First-principles data

MACE-MPA-0 (machine-learned potential) predicts that Nb3WSi8 (space group Immm) has an E_f of -0.4 eV per atom.
PBE+D3(BJ) gives ZnMgTe2 (space group P3m1) (remark: doubtful: it includes the strain energy of another functional's geometry) an E_f of -0.6 eV per atom.
LDA gives SnGeSb4S8 (space group Cm) an E_f of -0.3 eV per atom.
r2SCAN+rVV10 predicts that SnGePCl (space group Pmn21) (remark: doubtful: it includes the strain energy of another functional's geometry) has an E_f of -0.3 eV per atom.
PBEsol predicts that orthorhombic perovskite ZrBaS3 (remark: doubtful: it includes the strain energy of another functional's geometry) has an E_f of -1.9 eV per atom.
WC predicts that Hg5MgCd6S6Te6 (space group P31m) (remark: doubtful: it includes the strain energy of another functional's geometry) has an E_f of -0.4 eV per atom.
rev-vdW-DF2 predicts that Al3InSc4N8 (space group P2/m) (remark: doubtful: it includes the strain energy of another functional's geometry) has an E_f of -1.4 eV per atom.
PBEsol gives ZrSiS (space group P4/nmm) (remark: doubtful: it includes the strain energy of another functional's geometry) an E_f of -1.4 eV per atom.
r2SCAN predicts that a nanosheet of Pt2SnS2Te2Se2 has an E_f of -0.4 eV per atom.
PBE+D2 predicts that KO (space group P-62m) (remark: doubtful: it includes the strain energy of another functional's geometry) has an E_f of -1.2 eV per atom. When K2O2 (Cmce) is measured, the formation enthalpy is -494.1 kJ/mol (298.15 K).
MACE-MPA-0 (machine-learned potential) predicts that a nanosheet of PtTaS3Se (space group Pm) (1L) (remark: doubtful: it includes the strain energy of another functional's geometry) has an E_f of -0.6 eV per atom.
PET-OMAD-S+D3(BJ) (machine-learned potential) predicts that a nanosheet of BiSb3Se2Te4 (space group Pm) (1L) has an E_f of -0.1 eV per atom.
SevenNet-l3i5 (machine-learned potential) predicts that Ag2K2SiGeO6 (space group C2) has an E_f of -1.5 eV per atom.
r2SCAN predicts that demicheleite-(I) (BiSI) has an E_f of -0.6 eV per atom. Experiment gives it a formation enthalpy of -121.2 kJ/mol (powder, 298 K, EMF with an ionic-liquid electrolyte).
PBE+D3(BJ) gives a sheet of SnGeSe4 (space group C2/m) (1 layer) an E_f of -0.1 eV per atom.
PBE+D3(BJ) predicts that a sheet of In2Te5 (space group Cmc21) (1 layer) has an E_f of -0.1 eV per atom.
PBE gives Si3Ge5 (space group Cm) (remark: doubtful: it includes the strain energy of another functional's geometry) an E_f of 0.1 eV per atom.
PBEsol gives BaSbBr (space group Fdd2) an E_f of -1.0 eV per atom.
optB86b-vdW gives GeSi9 (space group Cm) (remark: doubtful: it includes the strain energy of another functional's geometry) an E_f of 0.0 eV per atom.
PBEsol gives Al4GaSb5 (space group R3m) an E_f of -0.1 eV per atom.
LDA predicts that Pb3SnO4 (space group Pm) (remark: doubtful: it includes the strain energy of another functional's geometry) has an E_f of -1.4 eV per atom.
LDA predicts that PdBeF6 (space group R-3) (remark: doubtful: it includes the strain energy of another functional's geometry) has an E_f of -2.1 eV per atom.
PBE gives ZnInSiN3 (space group Cc) (remark: doubtful: it includes the strain energy of another functional's geometry) an E_f of -0.4 eV per atom.
WC gives NiSbSe (space group P213) (remark: doubtful: it includes the strain energy of another functional's geometry) an E_f of -0.3 eV per atom.